Simulation summary

Task: estimate the r²SCAN result for Sm2Zn7Sb7 (R3m) (remark: 4f moments left out).
Answer: net magnetization 0.00 μB per atom

Q: What does r²SCAN+rVV10 give for KTiVO5 (P21/c, #14)?
A: The calculated energy band gap is 2.77 eV.

Task: estimate the r²SCAN result for Ni2Pd4As3 (Amm2, #38).
Answer: formation energy per atom -0.32 eV/atom

Task: estimate the HSE06 result for Li5CuS3 (Cccm, #66).
Answer: calculated lowest direct bandgap 3.43 eV

Task: estimate the r²SCAN+rVV10 result for IrI2Cl (C2/m).
Answer: cell volume per atom 29.9 Å^3/atom

Task: estimate the HSE06 result for Cs2BiClF4 (Amm2, #38).
Answer: calculated energy band gap 5.01 eV

Q: What does r²SCAN give for RbVNiAs2 (P4/nmm, #129)?
A: The calculated density is 5.04 g/cm³, the formation energy ΔEcp relative to the most competing phases is 52 meV atom⁻¹, the E_coh per atom is 3.67 eV/atom and the total DOS at the Fermi energy is 0.41 per eV per atom.

Task: estimate the PBE linear response result for Co4NiPt (P-6) (transition: Curie).
Answer: linear-response Curie–Weiss temperature ΘCW 1856 K and width of the magnon spectrum calculated by linear response 662 meV

When Na2BeO2 (P21) is measured, the volume is 11.89 Å³/atom (diffraction).
Task: estimate the the RPA on the volume (on PBEsol's orbitals) result for sodium beryllate (Ibam, #72).
Answer: volume in the random-phase approximation 10.18 Å^3/atom

Q: What does r²SCAN give for KNaCd3O4 (Cm, #8)?
A: The r2SCAN-calculated ε_inf is 4.60.

Q: What does HSE06 give for MgAl2O(BO3)2 (P-31c)?
A: The calculated lowest direct bandgap is 6.79 eV, the calculated density is 2.52 g/cm³ and the formation energy ΔEcp relative to the most competing phases is 21 meV atom⁻¹.

Q: What does PBEsol, fully quasi-harmonic give for CoNiBe2 (Fm-3m, #225)?
A: The average linear CTE at room temperature from full quasi-harmonic PBEsol calculations is 9.7 10⁻⁶/K.

Task: estimate the r²SCAN+rVV10 result for Li2SeBr6 (P-31m).
Answer: calculated lowest direct bandgap 2.53 eV

In the lab, Cu2HgGeS4 (Pmn21) shows a band gap of 1.6 eV (high-temperature orthorhombic).
Task: estimate the HSE06 result for wurtzite-stannite Cu2HgGeS4 (Pmn21).
Answer: calculated lowest direct bandgap 1.19 eV

Q: What does HSE06 give for Ba2Bi2Se2S3 (Amm2, #38)?
A: The calculated lowest direct bandgap is 0.48 eV.

Task: estimate the r²SCAN+U result for Ni2OF3 (Amm2, #38).
Answer: formation energy per atom -1.84 eV/atom